{"compound": "As", "space_group": "C2/m", "method": "PET-OMat-S (machine-learned potential)", "volume [Å³/atom]": 20, "expt.": "As (R-3m): volume = 21.33 Å³/atom (78 K, diffraction)"}